Within PBEsol, monoclinic Li2TaNbO6 (lithium tantalum niobium oxide) [#5] (+2.4% [010] uniaxial strain) is found to have a longest distance from Li to its first shell of neighbours of 2.062 Å and a mean transverse strain of -0.205 %. Within PBEsol, tetragonal BaPbRu2O6 (barium lead ruthenium oxide) [#121] is found to have a density of states within about 0.2 eV of the Fermi level of 0.501 states/eV per atom, a spin polarisation near the Fermi level of -8.23 % and a largest spin moment on one atom of 0.869 μB. A 2D slab of SnSSe (in-plane strain: +1.5%, biaxial) was studied in HSE06@PBE (remark: doubtful), where its ionization potential equals 6.71 eV. triclinic Hf2ZrTiO8 (hafnium zirconium titanium oxide) [#1] was studied in PBEsol (remark: doubtful), where its mean electron effective mass equals 2.75 electron masses. Within AM05, MoRuPt4Si6 [Pm] is found to have a formation energy of -0.69 eV per atom. tetragonal Sr3CaMn2O8 (strontium calcium manganese oxide) [#99] was studied in PBE+U, where its volume equals 12.9 Å³ per atom. 27R-SiC [R3m] was studied in PBE, where its calculated band gap equals 2.02 eV. In experiments on SiC (α (hexagonal), P63mc), the band gap is 3.0 eV. Within PBEsol, zinc-blende SiGe (biaxial ε_∥ = -0.8%, (001) plane) is found to have a density of 3.977 g/cm³, a mean distance to the nearest neighbour of 2.390 Å, a shortest distance from Ge to its first shell of neighbours of 2.390 Å, a longest distance from Ge to its first shell of neighbours of 2.390 Å and a strain normal to the (001) plane of 0.604 %. Within PBE, cubic PbZrO3 [Pm-3m] is found to have a Poisson's ratio (Hill average) of 0.282, a longitudinal speed of sound in a polycrystal of 5.811 km/s, a transverse speed of sound in a polycrystal of 3.200 km/s and an elastic Debye temperature of 432.1 K. orthorhombic SiO2 (silicon(IV) oxide) [#33] (biaxial ε_∥ = +3%, (001) plane) was studied in vdW-DF2, where its mean electron effective mass equals 0.57 electron masses. In the lab, SiO2 (amorphous) shows an electron mass of 0.5 m_e (film, tunnelling effective mass, thermally grown thin oxide, Fowler-Nordheim tunnelling). Within LDA, a 2D slab of Cu3GeSe4 is found to have a calculated band gap of 0.00 eV. Within PBE, InAlO3 [P63/mmc] (at 1.5 GPa) is found to have a calculated smallest direct gap of 2.756 eV. Within BLYP, RuPtNi2Si4 [Pm] (remark: doubtful: it relaxed to a cell whose proportions differ from the given one's by over 8%) is found to have a density of states within about 0.2 eV of the Fermi level of 0.417 states/eV per atom. cubic perovskite lithium strontium hydride was studied in PET-MAD-S 1.6 (machine-learned potential), where its bulk modulus equals 37 GPa. Within r²SCAN, rhombohedral KNbO3 [R3m] (at 6 GPa) is found to have a static dielectric constant of 58.0. As measured, KNbO3 (Amm2) at ambient pressure has a static permittivity of 700 (293 K, approximate value). chalcopyrite CuGaSe2 [I-42d] (+1% uniaxial strain along [110], other dimensions held) was studied in PBEsol (remark: doubtful: the gap is so narrow that the bands may be crossed or inverted), where its calculated smallest direct gap equals 0.084 eV. Experiment gives unstrained CuGaSe2 (chalcopyrite, I-42d) a band gap of 1.67 eV. cubic perovskite rubidium triiodoplumbate was studied in PBE, where its Poisson's ratio (Hill average) equals 0.318, its longitudinal speed of sound in a polycrystal equals 2.320 km/s, its transverse speed of sound in a polycrystal equals 1.199 km/s and its elastic Debye temperature equals 107.0 K. Within rigid-ion Morse (force field), tetragonal Sr2ZrSnO6 (strontium zirconium tin oxide) [#87] (+1.6% [001] uniaxial strain) is found to have an energy relative to the unstrained cell of 2.985 meV/atom and a uniaxial stress, positive in tension of 4.237 GPa. alpha-cristobalite-like carbon dioxide [#92] was studied in PET-OMAD-S (machine-learned potential), where its volume equals 7.5 Å³ per atom. When CO2 (Pa-3) is measured, the volume is 14.82 Å³/atom (150 K, diffraction). hexagonal Mo-Ru compound MoRu [#187] (under 2.5 GPa) was studied in PET-OMat-S (machine-learned potential), where its lowest optical phonon at the zone centre (negative if imaginary) equals 126.6 cm⁻¹. Within PBE+D3(BJ), kesterite copper zinc tin selenide [#82] (biaxial ε_∥ = -1.5%, (001) plane) is found to have an energy relative to the unstrained cell of 2.018 meV/atom and a mean in-plane stress, positive in tension of -0.918 GPa. tetragonal Fe-Co-Pd compound FeCo2Pd [#99] was studied in EAM (force field) (remark: without LO-TO splitting), where its highest zone-center phonon frequency equals 291 cm⁻¹. monoclinic TiPt2NiSi4 (titanium platinum nickel silicide) [#6] was studied in PET-OMat-S (machine-learned potential) (remark: without LO-TO splitting), where its highest zone-center phonon frequency equals 392 cm⁻¹. A 2D slab of Sb6SSe2Te6 was studied in PBE (remark: doubtful), where its ionization potential equals 4.99 eV. Within LDA, rhombohedral Al2AsSb [#160] is found to have a mean electron effective mass of 0.11 electron masses. MnMoN2 [P-6m2] was studied in SevenNet-l3i5 (machine-learned potential), where its volume equals 9.5 Å³ per atom. Ge2Sb2SeSTe3 [Cm] (at 4 GPa) was studied in r²SCAN, where its calculated band gap equals 0.00 eV. SnGeSc2Sb2S8 [C222] (+1.5% biaxial strain in the (001) plane) was studied in PBEsol, where its volume equals 22.5 Å³ per atom. orthorhombic InBi (indium monobismuthide) [#59] was studied in r²SCAN, where its density of states at the Fermi level equals 0.407 states/eV per atom and its mean Fermi velocity equals 11.47 10⁵ m/s. Within PBE+D3(BJ), trigonal In4Te2SeS [#156] (biaxial ε_∥ = -1%, (0001) plane) is found to have a lattice constant a of 4.097 Å, a lattice constant c of 16.88 Å, a density of 5.588 g/cm³, a mean distance to the nearest neighbour of 2.712 Å, a shortest distance from Te to its first shell of neighbours of 2.799 Å and a longest distance from Te to its first shell of neighbours of 2.804 Å. Within LDA, orthorhombic BaPbZr2O6 (barium lead zirconium oxide) [#25] (-1.5% [001] uniaxial strain) is found to have a mean electron effective mass of 0.67 electron masses. Within AM05, cubic Li-Pd-Ga compound LiPdGa2 [#225] (biaxial ε_∥ = +0.8%, (001) plane) (remark: without LO-TO splitting) is found to have a highest zone-center phonon frequency of 382 cm⁻¹.